DFT results

Ir2Mo2Si3Ge in P4mm was studied in BEEF-vdW, where its enthalpy of formation equals -0.18 eV per atom.
Au2Ga intermetallic in P6_3/mmc was studied in sX-LDA, where its computed electronic band gap equals 0.00 eV.
Within CHGNet 0.3.0 (machine-learned potential), PuCoC2 in Amm2 (+0.75% biaxial strain in the (001) plane) is found to have a frequency of the lowest Γ-point optical mode (negative values denote imaginary frequencies) of 119.4 cm^-1.
Within MS-PBEl, Mg4La2AuAg intermetallic in Pm is found to have a mean density of states in a window of roughly ±0.4 eV centred on E_F of 0.629 states/eV per atom.
the lead tin oxide PbSnO3 in R-3 (uniaxial strain ε = +4.5% along [1-100]) was studied in PBEsol, where its computed minimum direct band gap equals 2.514 eV. When unstrained PbSnO3 (Fd-3m) is measured, the band gap is 2.8 eV (powder, UV-vis diffuse reflectance).
Within PBEsol, Fe2PtNi5 in Cmmm (+1.5% biaxial strain in the (001) plane) is found to have a magnetization M of 1.18 μ_B/atom.
Within PET-OMat-S (machine-learned potential), Na3Ba2SrAsSb2 in Amm2 is found to have an enthalpy of formation of -0.84 eV per atom.
Within PBEsol, MoPd intermetallic in Pmma ((100) in-plane biaxial strain of +4.5%) is found to have a computed electronic band gap of 0.00 eV.